Calculated properties

1. tetragonal nickel indium arsenide (Ni6InAs) (P4/mmm): GGA-PBEsol V/N 12 Å³ per atom
2. rhombohedral nickel oxide (R-3m): PET-OMat-S (machine-learned potential) V/N 9 Å³ per atom [expt.: NiO (Fm-3m): volume 9.08 Å³/atom (diffraction)]
3. rhombohedral Ge7Si3 (R3m), -2% axial strain in the [11-20] direction: PET-OMAD-S (machine-learned potential) V/N 22 Å³ per atom
4. orthorhombic CdZnSSe (Pmc2_1): Stillinger-Weber (force field) V/N 24 Å³ per atom
5. CdZnW2O8 (P2), +3% biaxial strain in the (100) plane: PET-OMat-S (machine-learned potential) V/N 13 Å³ per atom
6. monoclinic SbTaF8 (C2/m): PBE+D3(BJ) V/N 15 Å³ per atom
7. trigonal Al2NP (P3m1), under biaxial strain of +2% in the (0001) plane: PBEsol+D3(BJ) V/N 15 Å³ per atom
8. monoclinic GePb3C3Sn (Pm): GGA-PBEsol V/N 21 Å³ per atom
9. hexagonal gallium nitride (P6_3/mmc): rVV10 V/N 16 Å³ per atom [expt.: GaN (P63mc): volume 11.52 Å³/atom (diffraction)]
10. Sc3GaO6 (R3): SevenNet-l3i5+D3(BJ) (machine-learned potential) V/N 11 Å³ per atom
11. trigonal gallium aluminum antimonide (GaAlSb2) (P3m1): MACE-MPA-0 (machine-learned potential) V/N 30 Å³ per atom
12. triclinic Cs4H4Se3SO16 (P1): MACE-MPA-0 (machine-learned potential) V/N 19 Å³ per atom
13. tetragonal strontium titanate (P4mm): GGA-PBE V/N 12 Å³ per atom [expt.: SrTiO3 (Pm-3m): volume 11.91 Å³/atom (diffraction)]
14. orthorhombic tungsten molybdenum iridium oxide (W2MoIrO8) (Cmm2): GGA-PBEsol V/N 11 Å³ per atom
15. orthorhombic GeSiCSn (Pmn2_1), +3% axial strain in the [100] direction: GGA-PBEsol V/N 17 Å³ per atom
16. rhombohedral scandium lutetium oxide (ScLuO3) (R-3c): GGA-PBE V/N 13 Å³ per atom
17. monoclinic Au-Cu-Sn compound Au3CuSn4 (P2/m): PET-MAD-S 1.6 (machine-learned potential) V/N 22 Å³ per atom
18. ilmenite-type ZnSiO3 (R-3), -0.75% uniaxial strain along [1-100]: MACE-MPA-0 (machine-learned potential) V/N 9 Å³ per atom [expt.: unstrained ZnSiO3 (C2/c): volume 11.05 Å³/atom (diffraction)]
19. zinc-blende GaAs (F-43m), -2% uniaxial strain along [001]: GFN1-xTB (tight binding) V/N 24 Å³ per atom [expt.: unstrained GaAs (F-43m): volume 22.59 Å³/atom (diffraction)]
20. HfZr3C2N2 (Cm): LDA V/N 12 Å³ per atom
21. rocksalt hafnium carbide, +0.5% axial strain in the [001] direction: GGA-PBEsol V/N 12 Å³ per atom
22. tetragonal bismuth tantalate (I4_1/amd): GGA-PBE V/N 16 Å³ per atom [expt.: BiTaO4 (Pnna): volume 13.72 Å³/atom (diffraction)]
23. L11 PtCu (R-3m), -2% axial strain in the [0001] direction: PET-OMat-S (machine-learned potential) V/N 14 Å³ per atom
24. LiAlVP3 (Ama2): PET-MAD-S 1.6 (machine-learned potential) (remark: doubtful: it relaxed to a cell whose proportions differ from the given one's by over 8%) V/N 19 Å³ per atom
25. cubic Na-Sn compound NaSn3 (Pm-3m), +2.4% axial strain in the [001] direction: r²SCAN V/N 26 Å³ per atom
26. orthorhombic W-Mo-Ir-Pt compound WMoIrPt (Pmm2), +2% axial strain in the [001] direction: MACE-MPA-0 (machine-learned potential) V/N 15 Å³ per atom
27. GeSb2S4 (R3m): LDA V/N 22 Å³ per atom
28. tetragonal copper gallium selenide (CuGa5Se8) (P-42m), -3.6% axial strain in the [110] direction: GGA-PBEsol V/N 23 Å³ per atom
29. monoclinic magnesium zinc oxide (MgZn4O5) (C2/m), +1.5% axial strain in the [001] direction: r2SCAN+D4 V/N 10 Å³ per atom
30. trigonal In6N5P (P3m1): r²SCAN V/N 17 Å³ per atom
31. trigonal PtHf4C4Sn (P3m1): PET-OMat-S (machine-learned potential) V/N 18 Å³ per atom
32. hexagonal zirconium nitride (P6_3/mmc), under biaxial strain of -3% in the (0001) plane: GGA-PBE V/N 12 Å³ per atom [expt.: unstrained ZrN (Fm-3m): volume 11.99 Å³/atom (diffraction)]